First-principles data

SnInS3 (P-31m, trigonal)
functional: HISS
calculated HISS band gap: 1.33 eV
calculated HISS minimum direct gap minus fundamental gap: 0.91 eV

Cd3Mg2TeS4 (I-4m2, tetragonal)
functional: HISS
calculated HISS band gap: 2.07 eV
calculated HISS minimum direct gap minus fundamental gap: 0.16 eV

strontium orthoplumbate (Sr2PbO4) (Cmce, orthorhombic)
functional: HISS
calculated HISS band gap: 3.19 eV
calculated HISS minimum direct gap minus fundamental gap: 0.02 eV
measured: Sr2PbO4 (orthorhombic Pbam): band gap = 1.75 eV (powder, 300 K, UV-Vis diffuse reflectance)

CuN3 (I41/amd)
functional: HISS
calculated HISS band gap: 2.47 eV
calculated HISS minimum direct gap minus fundamental gap: 0.00 eV
measured: CuN3 (I41/a): band gap = 4.17 eV

zinc-blende aluminium arsenide (F-43m, cubic)
functional: HISS
calculated HISS band gap: 2.38 eV
calculated HISS minimum direct gap minus fundamental gap: 1.03 eV
measured: band gap = 2.17 eV (298 K)

BeCu2GeTe4 (I-4, tetragonal)
functional: HISS
calculated HISS band gap: 0.94 eV
calculated HISS minimum direct gap minus fundamental gap: 0.38 eV

AlMg2CuSe4 (I-4, tetragonal)
functional: HISS
calculated HISS band gap: 3.29 eV
calculated HISS minimum direct gap minus fundamental gap: 0.00 eV

MgZn2S3 (Imm2)
functional: HISS
calculated HISS band gap: 4.29 eV
calculated HISS minimum direct gap minus fundamental gap: 0.00 eV

InSiS3 (P-31m, trigonal)
functional: HISS
calculated HISS band gap: 2.55 eV
calculated HISS minimum direct gap minus fundamental gap: 0.77 eV

Sn2BaO3 (C2/c, monoclinic)
functional: HISS
calculated HISS band gap: 1.89 eV
calculated HISS minimum direct gap minus fundamental gap: 0.51 eV

Al2BeSiN4 (Pc, monoclinic)
functional: HISS
calculated HISS band gap: 7.18 eV
calculated HISS minimum direct gap minus fundamental gap: 0.14 eV

wurtz-kesterite SnZnLi2S4
functional: HISS
calculated HISS band gap: 3.87 eV
calculated HISS minimum direct gap minus fundamental gap: 0.00 eV
measured: band gap = 2.87 eV (powder, diffuse reflectance)

GaMgH5 (Pnma, orthorhombic)
functional: HISS
calculated HISS band gap: 5.52 eV
calculated HISS minimum direct gap minus fundamental gap: 0.05 eV

SnZn2GeN4 (Pmn2_1, orthorhombic)
functional: HISS
calculated HISS band gap: 2.72 eV
calculated HISS minimum direct gap minus fundamental gap: 0.00 eV

GaCd2CuTe4 (I-4, tetragonal)
functional: HISS
calculated HISS band gap: 1.66 eV
calculated HISS minimum direct gap minus fundamental gap: 0.00 eV

defect chalcopyrite Al2CdTe4
functional: HISS
calculated HISS band gap: 2.85 eV
calculated HISS minimum direct gap minus fundamental gap: 0.00 eV

mercury monoxide (HgO) (P6_3mc, hexagonal)
functional: HISS
calculated HISS band gap: 0.00 eV
measured: HgO (Pnma): band gap = 2.2 eV (at an unstated temperature)

Cu2GeTeS2 (Cc)
functional: HISS
calculated HISS band gap: 0.77 eV
calculated HISS minimum direct gap minus fundamental gap: 0.00 eV

gadolinium indate (GdInO3) (P6_3cm, hexagonal)
functional: HISS
calculated HISS band gap: 4.18 eV
calculated HISS minimum direct gap minus fundamental gap: 0.29 eV

anhydrous calcium sulfate (CaSO4) (P6_222, hexagonal)
functional: HISS
calculated HISS band gap: 8.60 eV
calculated HISS minimum direct gap minus fundamental gap: 0.00 eV

actinium mononitride (AcN) (P6_3mc, hexagonal)
functional: HISS
calculated HISS band gap: 1.25 eV
calculated HISS minimum direct gap minus fundamental gap: 0.71 eV